## orthorhombic Rb₃(O₂)F₂ in Immm
DFT (r2SCAN) results
atomic volume: 21.8 Å3/atom

## orthorhombic GdCoH₃ in Cmcm
DFT (r2SCAN) results
atomic volume: 9.7 Å3/atom

## cubic Pb₂Ac₂O₇ in Fd3̄m
DFT (r2SCAN) results
atomic volume: 16.1 Å3/atom

## Na3Sr2NpO6 in C2/m
DFT (r2SCAN) results
atomic volume: 15.2 Å3/atom

## orthorhombic ScHfCr₄ in F222
DFT (r2SCAN) results
atomic volume: 17.2 Å3/atom

## triclinic C₁₁H₉CuIN₃O in P1̄
r2SCAN+rVV10 results
atomic volume: 11.7 Å3/atom

## monoclinic Tl₂NpI₄Br₂ in C2/m
r2SCAN+rVV10 results
atomic volume: 39.0 Å3/atom

## TaRh6Ir in P4/mmm
DFT (r2SCAN) results
atomic volume: 14.2 Å3/atom

## K2TiOSe2 in C2/m
r2SCAN+rVV10 results
atomic volume: 28.8 Å3/atom

## fluorite-type TmH₂
DFT (r2SCAN) results
atomic volume: 10.8 Å3/atom
experiment: volume = 10.99 Å³/atom (diffraction)

## monoclinic La₄Ni₂Au in Cc
DFT (r2SCAN) results
atomic volume: 26.2 Å3/atom

## tetragonal CaPdGa₂Ge in I4mm
DFT (r2SCAN) results
atomic volume: 19.1 Å3/atom